Calculated properties

rubidium silver copper bromide (RbAgCuBr4) [P42/mmc, tetragonal], -2% biaxial strain in the (100) plane
functional: RPBE
volume per atom: 36.4 Å3/atom

cadmium zinc telluride (CdZnTe2) [P3m1, trigonal], -3% biaxial strain in the (0001) plane
functional: PET-OMAD-S (machine-learned potential)
volume per atom: 29.8 Å3/atom

TiNb3C2N2 [P3m1, trigonal], +0.5% biaxial strain in the (0001) plane
functional: PET-OMat-S (machine-learned potential)
volume per atom: 11.3 Å3/atom

platinum ditelluride [P-3m1, trigonal]
functional: r2SCAN+rVV10
volume per atom: 25.1 Å3/atom
expt.: volume 24.43 Å³/atom (diffraction)